Hf3Mn2Pd (P4/mmm) was studied in SevenNet-0 (machine-learned potential), where its formation energy equals -0.42 eV/atom. YIn2SbTe6 (Pm) (in the BiIn2SbTe6 lattice) was studied in r2SCAN+rVV10, where its average distance from each atom to its closest neighbor equals 2.939 Å and its avg. NN distance at the Y site (6 neighbors) equals 3.081 Å. Within DD-RSH-CAM+SOC, Sc2O2Se (P-3m1) is found to have a calculated minimum direct energy gap of 3.073 eV. zinc-blende GaSb (F-43m) (+1% biaxial strain in the (001) plane) was studied in optB86b-vdW (remark: without LO-TO splitting), where its highest Γ-point phonon frequency equals 213 1/cm. In the lab, GaSb (F-43m) shows a highest zone-centre phonon of 226 cm⁻¹ (by Raman scattering, on a bulk sample).